compound, symmetry, case, experiment, method, calculated bandgap energy [eV]
hexagonal WRu₅, "P-62m, #189", -, -, PBEsol, 0.00
VNO5, P4/nmm, -, -, MN12-SX, 3.18
Ca5AsP7, Cm, -, -, evGW0@r2SCAN, 2.13
W2Ta3, C2/m, -, -, r2SCAN+SOC, 0.00
trigonal Pb₆SSe₄Te, "P3m1, #156", -, -, HSE06, 0.83
rhombohedral Sb₂S₂Te, "R-3m, #166", -, -, DD-RSH-CAM, 0.95
monoclinic Ag₃SnF₇, "Cm, #8", -, -, DD-PBE0, 4.28
SrCaTe2, R-3m, -, -, MN15-L, 1.88
monoclinic ordered BeZn₀.₅Cd₀.₅S₂, "Pm, #6", -, -, sX-LDA, 3.07
tetragonal Ta₄Cr₃, "I4/mmm, #139", -, -, HSE06, 0.00
Al4AsSe3, I4/mmm, on the lattice of Al4AsS3, -, HISS, 0.00
Ga5P3Sb2, R3m, -, -, HISS, 0.79
hexagonal Zr₂NbC, "P-6m2, #187", -, -, HISS, 0.00
tetragonal Zr₄Ru, "I4/m, #87", -, -, optPBE-vdW, 0.00
tetragonal Ta₂V₂WCr, "P4mm, #99", -, -, HSE12, 0.00
rhombohedral MgSc₂SiO₆, "R-3, #148", -, -, HSE06, 6.51
monoclinic Cs₂H₂SeS, "Pm, #6", -, -, AM05, 2.90
monoclinic CaZn₂PBr₃, "Pm, #6", -, -, GW (G₀W₀@HSE06), 3.64
rhombohedral RbK₄AuAs₂, "R-3m, #166", -, -, vdW-DF-cx, 0.87
tetragonal BaWO₄, "I4₁/amd, #141", -, -, RS-DDH, 7.63
monoclinic Co₃RhAs₄, "Pm, #6", -, -, PBEsol+DMFT, 0.00
monoclinic ordered Nb₂CSe₀.₅S₀.₅Te, "Cm, #8", +1% (100) biaxial strain, -, HSE06+D3(BJ), 0.00
tetragonal SrRuO₃, "I4/mcm, #140", +1% (110) biaxial strain, "unstrained SrRuO3 (Pnma): band gap 0 eV (a metal, no gap)", LDA, 0.00
rhombohedral HfSi₃CGe₃, "R3m, #160", -, -, MS-PBEl, 0.17
RbAgH2Cl4, I222, on the lattice of RbAgH2Br4, -, MN12-SX, 4.08
rhombohedral InGa₂B₂Sb₅, "R3m, #160", pressurized to 1.5 GPa, -, PBEsol, 0.00
tetragonal Rb₂BeCdAs₂, "P-4m2, #115", -, -, r2SCANh, 1.27
trigonal ordered WS₁.₅Se₀.₅, "P3m1, #156", -, -, LDA, 0.90
chalcopyrite AuInTe₂, -, -, -, LDA, 0.00
hexagonal WGeSi, "P-62m, #189", at the lattice parameters of RuGeSi, -, HSE06, 0.00
Rb2NaGaI4, P2/m, at 4 GPa, -, LDA, 2.49
rock-salt VN, -, -, "band gap 0 eV (NaCl type, a metal, no gap)", HSE06, 0.00